DFT results

vaterite LuBO3 [C2/c] was studied in PBE0, where its computed Eg (direct) equals 8.20 eV, its density equals 7.41 g/cm^3 and its decomposition energy (negative if stable) equals -55 meV atom⁻¹. Experimentally, LuBO3 (phase not stated) has a density of 6.9 g/cm³.

KNa9In2O8 [Pnma] was studied in HSE06, where its computed Eg (direct) equals 3.29 eV and its computed band gap including spin-orbit coupling equals 3.29 eV.

Within HSE06, Ag2ZnO2 [P21/c] is found to have a computed Eg (direct) of 1.54 eV.

Within r2SCANh, K2TiZnSi2 [P-4m2] is found to have a computed Eg (direct) of 1.33 eV, a density of 2.75 g/cm^3 and a decomposition energy (negative if stable) of 156 meV atom⁻¹.

K2LiAsO4 [Pbca] was studied in HSE06, where its computed Eg (direct) equals 5.45 eV.

Within HSE06, SrCd3O4 [R-3c] is found to have a computed Eg (direct) of 1.13 eV and a decomposition energy (negative if stable) of 41 meV atom⁻¹.

AgBiSnSe3 [P3m1] was studied in HSE06, where its computed Eg (direct) equals 0.63 eV.

CaHfO3 [R3c] was studied in HSE06, where its computed Eg (direct) equals 6.43 eV, its density equals 6.79 g/cm^3 and its decomposition energy (negative if stable) equals 12 meV atom⁻¹.

Li5SbO5 [C2/m] was studied in HSE06, where its computed Eg (direct) equals 5.01 eV.

rutile SnO2 [P42/mnm] was studied in HSE06, where its computed Eg (direct) equals 2.93 eV, its computed band gap including spin-orbit coupling equals 2.93 eV, its density equals 6.94 g/cm^3 and its decomposition energy (negative if stable) equals -458 meV atom⁻¹. In the lab, SnO2 (P42/mnm) shows a band gap of 3.7 eV (n-type), a band gap of 3.5 eV (approximate) and a density of 7 g/cm³ (tetragonal).

Within HSE06, Li2CdGa2O5 [C222] is found to have a computed Eg (direct) of 3.30 eV, a density of 4.85 g/cm^3 and a decomposition energy (negative if stable) of 44 meV atom⁻¹.

In2Se3 [P63mc] was studied in HSE06, where its computed Eg (direct) equals 1.12 eV and its computed band gap including spin-orbit coupling equals 0.63 eV. When In2Se3 (alpha (3R), rhombohedral layered, R3m) is measured, the band gap is 1.25 eV (300 K, scanning tunnelling spectroscopy). When In2Se3 (phase not stated) is measured, the smallest direct gap is 1.42 eV (direct).

Within r2SCANh, KHI2 [P21/c] is found to have a computed Eg (direct) of 4.91 eV, a computed band gap including spin-orbit coupling of 4.65 eV, a density of 3.19 g/cm^3 and a decomposition energy (negative if stable) of 29 meV atom⁻¹.

Within HSE06, TiSe3O8 [Ia-3] is found to have a computed Eg (direct) of 4.00 eV.

Within HSE06, chalcopyrite MgSnP2 is found to have a computed Eg (direct) of 2.10 eV.

SbSeS5 [P1] was studied in HSE06, where its computed Eg (direct) equals 2.41 eV.

Within HSE06, ScHfPt2SnBi [P-4m2] is found to have a computed Eg (direct) of 1.01 eV.

MnPt3O8 [P2/m] was studied in HSE06, where its computed Eg (direct) equals 1.26 eV, its computed band gap including spin-orbit coupling equals 1.06 eV, its density equals 10.39 g/cm^3 and its decomposition energy (negative if stable) equals 11 meV atom⁻¹.

Within HSE06, TlCaF3 [R3c] is found to have a computed Eg (direct) of 5.65 eV.

SiN [P63/mmc] was studied in HSE06+D3, where its computed Eg (direct) equals 3.80 eV, its density equals 3.13 g/cm^3 and its decomposition energy (negative if stable) equals 302 meV atom⁻¹. In the lab, SiN (phase not stated) shows a density of 3.17 g/cm³ (silicocyanogen, (Si2N2)x).

YGeSiH4BrF2 [P2/m] was studied in HSE06, where its computed Eg (direct) equals 3.28 eV and its computed band gap including spin-orbit coupling equals 3.28 eV.

AcCrO3 [Pm-3m] was studied in r2SCAN, where its computed Eg (direct) equals 2.48 eV.

BaLa2GeTe2 [P-3m1] was studied in HSE06, where its computed Eg (direct) equals 0.45 eV, its density equals 5.73 g/cm^3 and its decomposition energy (negative if stable) equals 35 meV atom⁻¹.

Within r2SCAN+D4, Ge2SeS [P21/m] is found to have a computed Eg (direct) of 1.24 eV. When Ge2SeS (alloy, Pnma) is measured, the smallest direct gap is 1.38 eV (polarised absorption and photoreflectance).